Simulation summary

## B2 lithium auride
PBE+SOC results
calculated energy gap: 0.00 eV

## K3NaS2O8 (space group P-3m1, trigonal), under 10 GPa pressure
PBE0@PBE results
calculated energy gap: 9.41 eV

## In5AlP6 (space group Cm, monoclinic), uniaxially strained by -3% along [001], zero transverse strain
HSE06@PBE results
calculated energy gap: 1.75 eV

## Rb2LiRhF6 (space group P-3m1)
HSE06@PBE results
calculated energy gap: 4.58 eV

## ZnTlGaO4 (space group R3m, rhombohedral)
WC results
calculated energy gap: 0.38 eV

## Hf3ZrO8 (space group Amm2, orthorhombic), uniaxial strain ε = -1% along [001]
HSE06@PBE results
calculated energy gap: 6.36 eV

## ZnGeO2 (space group C2/m, monoclinic), under 4.5 GPa pressure
rev-vdW-DF2 results
calculated energy gap: 1.07 eV

## PbFCl-type yttrium oxychloride, shear strain of +3.38% between the [001] and [100] directions
LDA results
calculated energy gap: 4.71 eV

## GaAl2N3 (space group P3m1)
revPBE results
calculated energy gap: 3.09 eV
experimental value: GaAl2N3 (alloy, P63mc): band gap 4.87 eV (film, optical transmittance and reflectance)

## HfZrO4 (HZO) (space group P-4m2, tetragonal), (001)-plane biaxial strain: -3%, cell clamped out of plane
HSE06@PBE results
calculated energy gap: 6.23 eV

## In3BN4 (space group Pm, monoclinic)
GW (G₀W₀@PBE) results
calculated energy gap: 0.59 eV

## W3Mo2 (space group C2/m, monoclinic), ε_biax = +2% in the (010) plane
PBE results
calculated energy gap: 0.00 eV

## NaTlSe2 (space group I-4m2)
LDA results
calculated energy gap: 0.00 eV

## WMoSe3Te (space group P3m1, trigonal)
HSE06 results
calculated energy gap: 1.11 eV

## Pb2HfTiO6 (space group P4mm)
GW (G₀W₀@PBE) results
remark: doubtful: differences from other cells or methods may come from unequal k-meshes, smearings or other settings
calculated energy gap: 3.56 eV

## Zr3AlN (space group Cmcm, orthorhombic), ε_biax = -1.5% in the (001) plane
PBEsol results
calculated energy gap: 0.00 eV